Computed values

Within AM05, PdTa3 (Pm-3n) is found to have a volume of 16.9 Å3/atom.
Within PBEsol, RhCoBr6 (R-3) is found to have a net magnetization of 0.46 μ_B/atom.
ordered Ca2IrRhAl0.5Ga0.5 (C2) was studied in PBEsol, where its cell length a equals 9.723 angstrom, its lattice parameter b equals 5.677 angstrom, its unit-cell parameter c equals 7.915 angstrom, its mass density equals 7.053 g/cm^3, its mean nearest-neighbour (NN) spacing equals 2.686 angstrom and its lattice parameter β (conventional cell) equals 114.0 °.
Within PBEsol, MnNaAs2 (I4/mmm) (at a pressure of 1.5 GPa) is found to have a net magnetization of 0.00 μ_B/atom.
Within PBEsol+DMFT, MnPt6Cr (P4/mmm) is found to have a long-time d-shell moment in the paramagnet (maximum over sites) of 3.911 Bohr magnetons and a maximum instantaneous local moment of a d shell of 4.022 Bohr magnetons.
Within PBEsol+DMFT, SrCu2O3 (Cmmm) (+3.6% shear strain between [001] and [010]) is found to have a long-time d-shell moment in the paramagnet (maximum over sites) of 0.797 Bohr magnetons and a maximum instantaneous local moment of a d shell of 0.921 Bohr magnetons.
Within PBEsol, CdTe (P42/mnm) (+3.38% shear strain between [001] and [110]) is found to have a directionally averaged hole effective mass (harmonic mean) of 0.194 m_e, a strain energy E_s of 1.251 meV/atom and a shear stress component of 0.356 GPa. In experiments on unstrained CdTe (F-43m), the hole mass is 0.72 mₑ (of the heavy hole).
Within r²SCAN, tantalum digermanide (Pnma) ([100] axis strained by +1.5%, remaining dimensions unchanged) is found to have a DOS near E_F (about ±0.4 eV) of 0.433 states/eV per atom, a strain energy E_s of 3.123 meV/atom and a uniaxial stress (+ tensile, − compressive) of 4.003 GPa.
Within PBEsol, CdSnS2 (Pmmm) is found to have a DOS near E_F (about ±0.4 eV) of 0.098 states/eV per atom.
KAlTe2 (Cccm) was studied in PBEsol, where its energy relative to the C2/c phase equals 31.09 meV/atom.
CdBa2As2 (Ibam) (+4.5% shear deformation between [001] and [010]) was studied in HSE06, where its mean nearest-neighbour (NN) spacing equals 2.986 angstrom, its distance from cadmium to the closest atom in its first coordination shell equals 2.741 angstrom and its maximum first-shell Cd–neighbour separation r_max equals 2.786 angstrom.
Within OFR2, NiCo5 (Cmmm) is found to have a net magnetization of 1.50 μ_B/atom.